Calculated properties

Compound  Symmetry  Case  Theory  Remark  Result  measured
AlIn₂YO₆  No. 146  constrained to the ScIn₂AlO₆ lattice  r2SCAN  doubtful  hole mass (harmonic mean over directions) 3.377 m_e  -
ScGe₂TaO₆  No. 225  -  r2SCAN  doubtful  hole mass (harmonic mean over directions) 1.582 m_e  -
In₄S₅Se  No. 5  -  LDA  doubtful: the gap is so narrow that the bands may be inverted  hole mass (harmonic mean over directions) 0.644 m_e  -
titanium trisulphide  No. 11  (001) plane strained biaxially by +1.5%, remaining dimensions unchanged  LDA  doubtful: the gap is so narrow that the bands may be inverted  hole mass (harmonic mean over directions) 0.704 m_e  unstrained TiS3 (P21/m): hole mass = 0.95 m_e (along b, nano-ARPES)
YGaO₃  No. 167  constrained to the GaInO₃ lattice  r2SCAN  -  hole mass (harmonic mean over directions) 1.633 m_e  -
titanium(IV) oxide(B)  No. 12  uniaxial strain ∥ [010]: -1%  GFN1-xTB (tight binding)  doubtful  hole mass (harmonic mean over directions) 2.847 m_e  unstrained TiO2 (anatase, I41/amd): hole mass = 0.8 m_e
In2Ga6Te3Se5  P3m1  at 1 GPa  PBE+D3(BJ)  -  hole mass (harmonic mean over directions) 0.106 m_e  -
alpha-bismuth iron oxide  -  10 GPa  LDA+U  doubtful  hole mass (harmonic mean over directions) 1.359 m_e  -
zircon-type calcium chromate(VI)  -  under biaxial strain of +0.75% in the (001) plane  revPBE  doubtful  hole mass (harmonic mean over directions) 5.601 m_e  -
InB₂P₃  No. 146  under biaxial strain of +2% in the (112̄0) plane  PBE+D3  -  hole mass (harmonic mean over directions) 0.369 m_e  -
ZnCd₇S₈  No. 156  under biaxial strain of +0.8% in the (112̄0) plane  PBEsol  -  hole mass (harmonic mean over directions) 0.339 m_e; energy relative to the unstrained cell 0.729 meV/atom; mean in-plane stress, positive in tension 0.707 GPa  -
Hf₃ZrO₈  No. 115  -  optB88-vdW  doubtful  hole mass (harmonic mean over directions) 2.148 m_e  -
MoV₂O₈  -  free-standing 2D crystal, uniaxial strain εxx = +0.5%, x ∥ shortest lattice vector  PBEsol  -  hole mass (harmonic mean over directions) 6.941 m_e  -
PbHfSr₂O₆  No. 87  -  LDA  doubtful  hole mass (harmonic mean over directions) 1.324 m_e  -
Cd2ZnS2Se  P3m1  +2.25% biaxial strain in the (0001) plane  LDA  -  hole mass (harmonic mean over directions) 0.248 m_e  -
AlAuSe₂  No. 31  +2.4% [100] uniaxial strain, lateral dimensions fixed  PBE+D3(BJ)  -  hole mass (harmonic mean over directions) 0.275 m_e; energy relative to the unstrained cell 3.936 meV/atom; uniaxial stress, positive in tension 2.301 GPa  -
Ti₂LaKO₆  No. 25  -  PBE  -  hole mass (harmonic mean over directions) 1.368 m_e  -
Sn₃Sr₂BaO₉  No. 123  under biaxial strain of -3% in the (001) plane  PBE  -  hole mass (harmonic mean over directions) 1.367 m_e  -
MgPbO2  P4mm  -  r2SCAN+rVV10  doubtful  hole mass (harmonic mean over directions) 1.191 m_e  -
Zn₄GeS₆  No. 9  -  PBEsol  -  hole mass (harmonic mean over directions) 0.522 m_e  -
SiO2  C2  -  PBE  doubtful  hole mass (harmonic mean over directions) 4.697 m_e  -
AlGa₃In₂N₆  No. 8  -  PBEsol  doubtful  hole mass (harmonic mean over directions) 0.304 m_e  -
ScLuSi₂O₇  No. 5  +3.6% shear deformation between [010] and [001]  r2SCAN  doubtful  hole mass (harmonic mean over directions) 2.988 m_e  -
monoclinic hafnium(IV) oxide  No. 14  -  PBE  -  hole mass (harmonic mean over directions) 2.401 m_e  -
AuLiCl₂  No. 156  -  PBE  doubtful  hole mass (harmonic mean over directions) 3.390 m_e  -
SrH₄O₃  No. 26  under biaxial strain of +0.8% in the (100) plane  optB88-vdW  doubtful  hole mass (harmonic mean over directions) 3.073 m_e  -
ZnMgO₂  No. 8  uniaxial strain ∥ [100]: -0.75%  PBE  -  hole mass (harmonic mean over directions) 0.861 m_e; energy relative to the unstrained cell 0.286 meV/atom; uniaxial stress, positive in tension -0.877 GPa  -
Pb₂BaS₃  No. 164  -  GLLB-SC  doubtful  hole mass (harmonic mean over directions) 0.336 m_e  -
Sc₃LuLa₄O₁₂  No. 2  uniaxial strain ∥ [001]: -1%  PBEsol  -  hole mass (harmonic mean over directions) 1.082 m_e; energy relative to the unstrained cell 0.914 meV/atom; uniaxial stress, positive in tension -2.089 GPa  -
Mo₃WS₈  No. 44  under biaxial strain of -1% in the (010) plane  vdW-DF-C09  -  hole mass (harmonic mean over directions) 0.730 m_e  -
ferroelectric LiNbO3  R3c  -1% uniaxial strain along [1-100]  AM05  -  hole mass (harmonic mean over directions) 1.777 m_e  -
GaSc₂YN₄  No. 160  -  PBE  -  hole mass (harmonic mean over directions) 0.659 m_e; shear modulus (Hill average) 86.44 GPa; Young's modulus (Hill average) 224.2 GPa; elastic constant C11 342.5 GPa; elastic constant C12 124.5 GPa  -